Calculated properties

We ran PET-OMat-S+D3(BJ) (machine-learned potential) on SrGaP (space group P3m1) and found that its volume is 23.8 A^3/atom.
When InGa<sub>2</sub>N<sub>3</sub> (space group P3m1) (-1.2% biaxial strain parallel to (0001)) is calculated with GGA-PBEsol, the volume is 12.5 A^3/atom.
We ran r²SCAN on NaHI<sub>2</sub> (space group I4/mcm) and found that its volume is 29.9 A^3/atom.
When Ta<sub>2</sub>VMnCo<sub>2</sub> (space group C2/m) is calculated with MACE-MPA-0 (machine-learned potential), the volume is 13.3 A^3/atom.
We ran PET-OMat-S (machine-learned potential) on TlSrSCl (space group R3m) and found that its volume is 32.5 A^3/atom.
When Cu2InGaSeTe3 (space group P1) (at 6 GPa) is calculated with PET-OMat-S (machine-learned potential), the volume is 25.5 A^3/atom.
When InAl2N3 (space group P-3m1) is calculated with SG4, the volume is 9.7 A^3/atom.
Experimentally, unstrained BaZnGe (P63/mmc) has a volume of 27.68 Å³/atom (diffraction). When BaZnGe (space group P63/mmc) (+2.4% biaxial strain in the (0001) plane) is calculated with r²SCAN, the volume is 28.5 A^3/atom.
When MgHgZn<sub>2</sub>Te<sub>4</sub> (space group I-42m) is calculated with r²SCAN, the volume is 31.5 A^3/atom.
We ran GGA-PBEsol on Ba<sub>4</sub>RhAsBr<sub>2</sub> (space group P2/m) and found that its volume is 35.3 A^3/atom.
When Ti<sub>6</sub>Ga<sub>2</sub>O (space group Fm-3m) is calculated with r²SCAN, the volume is 14.8 A^3/atom.
We ran PET-OMAD-S+D3(BJ) (machine-learned potential) on ZnSiPAs (space group I2<sub>1</sub>2<sub>1</sub>2<sub>1</sub>) and found that its volume is 19.4 A^3/atom.
We ran GFN1-xTB (tight binding) on GaAl<sub>2</sub>BP<sub>4</sub> (space group Pm) and found that its volume is 19.2 A^3/atom.
We ran DFT-LDA on Sn2Ge3Si3 (space group Cmm2) and found that its volume is 23.4 A^3/atom.
We ran GGA-PBEsol on Lu2ScSn3O6 (space group C2/m) and found that its volume is 15.8 A^3/atom.
We ran GGA-PBEsol on SnSi7 (space group I-42m) and found that its volume is 21.5 A^3/atom.
We ran PET-MAD-S 1.6 (machine-learned potential) on BaLa<sub>2</sub>ZnTe<sub>5</sub> (space group I4/mcm) and found that its volume is 33.5 A^3/atom.
Measurements on unstrained HgSe (F-43m) find a volume of 28.15 Å³/atom (diffraction). We ran TPSSh on zinc-blende HgSe (space group F-43m) (+1% biaxial strain in the (110) plane) and found that its volume is 30.6 A^3/atom.
When NbMoSi<sub>2</sub> (space group Imm2) is calculated with PET-OMat-S (machine-learned potential), the volume is 16.1 A^3/atom.
When Zn<sub>3</sub>Al<sub>5</sub> (space group Cmmm) is calculated with HISS+SOC, the volume is 15.9 A^3/atom.
We ran HSE on InHfZn (space group I4mm) and found that its volume is 19.8 A^3/atom.
We ran PET-MAD-S 1.6 (machine-learned potential) on BaAu<sub>2</sub>GeTe<sub>4</sub> (space group I222) (remark: doubtful: it relaxed to a cell whose proportions differ from the given one's by over 8%) and found that its volume is 32.9 A^3/atom.
When Cs<sub>3</sub>NbSe<sub>3</sub>Te (space group R3m) is calculated with r²SCAN+D3(BJ), the volume is 40.9 A^3/atom.
When Zr<sub>2</sub>CoNi (space group P2<sub>1</sub>/m) is calculated with r²SCAN+rVV10, the volume is 16.1 A^3/atom.
When magnesium germanium arsenide (space group Pna2<sub>1</sub>) is calculated with HISS, the volume is 24.4 A^3/atom.
When MgZrSb (space group P4/nmm) is calculated with r²SCAN, the volume is 23.3 A^3/atom.
When Sc<sub>2</sub>In<sub>3</sub>N<sub>5</sub> (space group Imm2) is calculated with GGA-PBEsol, the volume is 14.9 A^3/atom.
We ran WC on YSeH (space group P63/mmc) and found that its volume is 16.3 A^3/atom.
When Na<sub>2</sub>LiAlI<sub>4</sub> (space group I4/mmm) is calculated with HISS+SOC, the volume is 33.2 A^3/atom.
When Hg2Zn3S3Se2 (space group R3m) is calculated with r²SCAN, the volume is 23.2 A^3/atom.
We ran GGA-PBEsol on LiYOS (space group P4/nmm) and found that its volume is 15.2 A^3/atom.
When HfZrCB (space group P4/mmm) is calculated with OFR2, the volume is 13.4 A^3/atom.